Within r²SCAN, Li₄AgPu₃S₈ (R3̄m) is found to have a magnetic moment per atom of 0.8 Bohr magnetons per atom. Within r2SCAN+rVV10, C₁₇H₁₄N₂O₄ (P1̄) is found to have a calculated smallest direct gap of 2.43 eV. Within r2SCAN+rVV10, LaZr₄Se₈ (R3̄m) is found to have a density of states at the Fermi energy of 0.35 per eV per atom. titanite-type MnSi₂O₅ was studied in r2SCAN+U, where its C46 equals 49.9 GPa. Within r2SCAN+rVV10, BSF (P2₁/m) is found to have an effective mass of electrons of 0.50 m0. D03 TbMg₃ was studied in r²SCAN, where its avg. Bader vol. (Tb) equals 27.8 Å3 and its avg. Bader vol. (Mg) equals 23.2 Å3. TiWB₄ (Immm) was studied in r²SCAN, where its optical reflectivity R at 450 nm equals 61 %, its optical reflectivity R at 550 nm equals 69 %, its optical reflectivity R at 633 nm equals 71 % and its optical reflectivity R at 650 nm equals 70 %. BaMg (Imma) was studied in r²SCAN, where its reflectance dip wavelength equals 520 nm and its dip reflectivity R_dip equals 49 %. Within r²SCAN, TlFeHfS3 (Cmcm) is found to have an absolute local spin moment on Fe including SOC of 2.79 Bohr magnetons. Sm₂Mo₄O₁₅ (P1̄) was studied in r²SCAN, where its bulk modulus K equals 62 GPa. Li₂ZnSn₂ (I4₁/amd) was studied in r²SCAN, where its ε1 at 633 nm equals 14 and its ε″(633 nm) equals 24. rhombohedral perovskite LaGaO₃ was studied in r²SCAN, where its magnitude of the Ga quadrupole coupling constant equals 2.79 MHz, its maximum gallium nuclear quadrupole resonance (NQR) frequency equals 1.40 MHz, its EFG Vzz (O) equals 5.39 ×10²¹ V/m², its oxygen electric field gradient (EFG) asymmetry parameter equals 0.21, its magnitude of the O quadrupole coupling constant equals 3.34 MHz and its maximum oxygen nuclear quadrupole resonance (NQR) frequency equals 0.993 MHz. In the lab, LaGaO3 (Pnma) shows a quadrupole coupling of 2 MHz (for Ga, for ⁶⁹Ga, by solid-state NMR, on a powder). La₃Fe₂Si₇ (Cmmm) was studied in r²SCAN, where its EFG Vzz (Fe) equals 2.12 ×10²¹ V/m² and its iron electric field gradient (EFG) asymmetry parameter equals 0.49. Within r²SCAN, AlAmO₃ (I4/mcm) is found to have a density ρ of 10 g/cm^3. Within r²SCAN, Sc₂AuAl (P4/mmm) is found to have a bandwidth of hyperbolic dispersion of 0.00 eV and a mean imaginary dielectric constant ε₂ due to interband transitions at wavelengths of 800 to 2500 nm of 26. Hf₄AlC₂O (P6̄m2) was studied in r²SCAN, where its optical reflectivity R at 450 nm equals 44 %, its optical reflectivity R at 550 nm equals 52 %, its optical reflectivity R at 633 nm equals 56 % and its optical reflectivity R at 650 nm equals 55 %. Ti₃Ni₂Pd₂As₄ (Pm) was studied in r²SCAN, where its C44 equals 63.4 GPa, its C55 equals 63.1 GPa, its C66 equals 76.1 GPa, its C15 equals -0.7 GPa, its C25 equals 2.4 GPa and its C35 equals -8.1 GPa. The 151Eu nuclear gamma resonance (NGR) spectrum of Eu₂GeSe₄ (P2₁) was studied in r2SCAN+rVV10, where its site-averaged isomer shift δIS (rel. to EuF₃) equals -12.3 mm/s. Within r²SCAN, Zr₂Ru (P4/mmm) is found to have an absorption cross section per unit volume of a small sphere in water from 400 to 700 nm of 12 μm²/μm³ and an absorption cross section per unit volume of a small sphere in water from 700 to 1350 nm of 4.0 μm²/μm³. AcIO₅ (C2/c) was studied in r²SCAN, where its V/N equals 16 Å^3/atom. Within r²SCAN, RbDy(SO₄)₂ (Pnna) is found to have a formation energy per atom of -2.3 eV/atom. Within r²SCAN, Cu₂RhSe₂S (C2/m) is found to have an EFG Vzz (Rh) of -1.96 ×10²¹ V/m², a rhodium electric field gradient (EFG) asymmetry parameter of 0.90, an EFG Vzz (S) of -6.99 ×10²¹ V/m², a sulfur electric field gradient (EFG) asymmetry parameter of 0.04, a magnitude of the S quadrupole coupling constant of 11.7 MHz and a maximum sulfur nuclear quadrupole resonance (NQR) frequency of 5.87 MHz. Within r²SCAN, Li₃Ho₃ZrS₈ (R3̄m) is found to have a density-of-states mass of conduction electrons of 0.66 m0, an effective density of states for electrons at T = 300 K of 1.4e+19 per cm³, an energy separation between the two lowest conduction bands of 0.09 eV, an effective mass of holes of 1.0 m0, a m*_DOS,h of 3.2 m0 and a valence band effective density of states Nv at 300 K of 1.4e+20 per cm³. Within r²SCAN, FeNi₄Pt₄ (I4/mmm) is found to have a calculated Eg (with SOC) of 0.00 eV.